C7H6ClNS (P-1): calculated and measured properties

Volume
- calculated, r²SCAN+rVV10: 11.02 Å³/atom
- experiment: 11.88 Å³/atom (294 K, diffraction)